First-principles data

PET-MAD-S 1.6 (machine-learned potential) run on PbWS4 [I41/a], (001) surface, 11.6 Å film finished: surface energy per unit area = 0.13 J m-2
DFT-PBE run on PtNiAl2 [Pmn21], (100) surface, 4.1 Å film finished: work function Φ = 4.70 eV
r2SCAN+D3(BJ) run on Bi₂Sb₂S₃Te₃ [Cm], Ge replacing Bi (next to 6 S), 1/6 substitution (remark: doubtful: it includes the strain energy of another functional's geometry) finished: substitutional energy = 1.09 eV
AM05 run on K₅Cl₃Br₂ [R3̄m], (112̄0) slab, 9.0 Å slab finished: ionisation energy = 5.35 eV
revPBE run on BaPtSi3 [I4mm], Sr substituting for Ba, 1 in 5 finished: density of states within about 0.4 eV of the Fermi energy = 0.320 states/eV per atom
PW91 run on AlLiO₂ [P4₁2₁2], (001) slab, 7.8 Å slab finished: calculated lowest direct band-gap energy E_dir = 3.797 eV
DFT-PBEsol run on pyrite-type Bi₂Pt, (001) slab, 6.7 Å slab finished: work function Φ = 4.25 eV
DFT-PBE run on SnSiGe2 [Pmm2] finished: calculated occupied-unoccupied gap = 0.000 eV
DFT-r2SCAN run on BiInSe3, neutral In-on-Bi antisite in a sheet, 35-atom cell, from the pure elements (remark: doubtful: it includes the strain energy of another functional's geometry) finished: E_f = -0.65 eV
DFT-PBE run on Hf2ZrSeS5, sheet finished: ionisation energy = 6.15 eV
PBE0 run on anti-Ruddlesden–Popper Ca₄As₂O [I4/mmm], Sn replacing As, x_Sn = 10% (remark: doubtful) finished: calculated widest band gap in the vicinity of the Fermi level = 1.094 eV
DFT-PBEsol run on AuAlNb₆ [Pm3̄] finished: volume = 17.2 Å^3/atom
PBE0@PBE run on AlIn₃P₄ [Amm2] finished: calculated energy band gap = 2.55 eV; vs measured: AlIn3P4 (alloy, P63mc): band gap = 2.05 eV (nanostructure, 300 K, cathodoluminescence)
DFT-r2SCAN run on defect chalcopyrite In₂ZnSe₄, neutral Zn vacancy, (001) biaxial strain ε = -1%, 35-atom cell, relative to the pure elements (remark: doubtful: it includes the strain energy of another functional's geometry) finished: E_f = 3.59 eV
PET-OMAD-S (machine-learned potential) run on Hg₃CdTe₄ [Pmm2], neutral Hg vacancy (site 2 of 4), 32-atom host supercell, chemical potentials taken from the elemental phases finished: E_f = 1.63 eV
DFT-PBEsol run on In₄Al₂SbAs₄P [P1] finished: E_f = -0.23 eV/atom
DFT-PBEsol run on Mg3ZnO4 [C2/m], neutral Zn vacancy, 32-atom cell finished: net spin magnetization integrated over the cell = 1.925 Bohr magnetons, maximum spin magnetic moment on a single atom = 0.136 Bohr magnetons
PET-OMat-S (machine-learned potential) run on Ga₃In₃AsP₄Sb [Pm] finished: polycrystalline longitudinal sound velocity = 4.621 km s⁻¹, transverse sound velocity vt of the polycrystalline aggregate = 2.624 km s⁻¹, Debye temperature (elastic) = 295.0 K
DFT-PBE run on Al₂InSc₄N₇ [R3m], O replacing N (site 6 of 7), x_O = 4.76% finished: unit-cell edge length a = 3.140 Å, c-axis lattice parameter = 53.42 Å, mean distance between the dopant and its 6 nearest neighbours = 2.276 Å, atomic volume change ΔΩ/Ω0 = -0.210 %
PET-OMAD-S (machine-learned potential) run on MoZr₂HfC₄ [Cm] finished: isotropic shear modulus μ (Hill approximation) = 155.3 GPa, isotropic Young's modulus in the Voigt–Reuss–Hill (VRH) scheme = 383.9 GPa
PBE+D3(BJ) run on Sb₂Te₃ [Pnma], neutral Sb interstitial, 40-atom host supercell, Sb-rich regime finished: E_f = 1.49 eV
HSE06@PBE run on Hf3S5Se [R3], sheet, 1 layer finished: electron affinity = 4.68 eV
revPBE+D3(BJ) run on AlIn₄P₃Sb₂ [Cm], (010) slab, 4.3 Å slab finished: calculated energy band gap = 1.59 eV
DFT-PBE run on Zr2CN [R-3m], (11-20) surface, 9.9 Å film finished: density of states within about 0.2 eV of the Fermi energy = 0.410 states/eV per atom
DFT-PBEsol run on Zn₃Cd₂Se₃Te₂ [Cm], Bi replacing Se (next to 4 Zn), 1/9 substitution finished: calculated widest band gap in the vicinity of the Fermi level = 0.208 eV, calculated occupied-unoccupied gap = 0.000 eV
MACE-MPA-0 (machine-learned potential) run on Zn₄Hg₃CdSe₈ [R3m] finished: isotropic shear modulus μ (Hill approximation) = 16.61 GPa, isotropic Young's modulus in the Voigt–Reuss–Hill (VRH) scheme = 44.48 GPa, c11 = 71.16 GPa, c12 = 32.34 GPa, c13 = 30.23 GPa, c33 = 88.42 GPa
optB88-vdW run on Ge3Si5 [Pm], Al substituting for Si (site 5 of 5), 1 in 20 (remark: doubtful: it includes the strain energy of another functional's geometry) finished: substitutional energy = 0.36 eV
DFT (LDA) run on AlIn₂Cu₃O₆ [C2/m], (010) slab, 9.6 Å slab finished: ionisation energy = 4.66 eV
DFT-PBEsol run on Ga₃InTl₄Se₈ [P4̄2m] finished: E_f = -0.52 eV/atom
PET-OMat-S (machine-learned potential) run on Al₈Cu₂RuCo [I4/mmm] finished: E_f = -0.25 eV/atom
DFT-PBEsol run on PaSO [F4̄3m], (110) slab, 10.5 Å slab finished: surface energy per unit area = -0.74 J m-2
HSE06@PBE run on KBr [Pm3̄m], neutral H at an interstitial site, calculated in a cell of 32 atoms finished: calculated widest band gap in the vicinity of the Fermi level = 2.705 eV, calculated occupied-unoccupied gap = 2.705 eV, net spin magnetization integrated over the cell = 1 Bohr magnetons, maximum spin magnetic moment on a single atom = 0.196 Bohr magnetons; vs measured: undoped KBr (Fm-3m): optical gap = 6.7 eV (lowest absorption peak)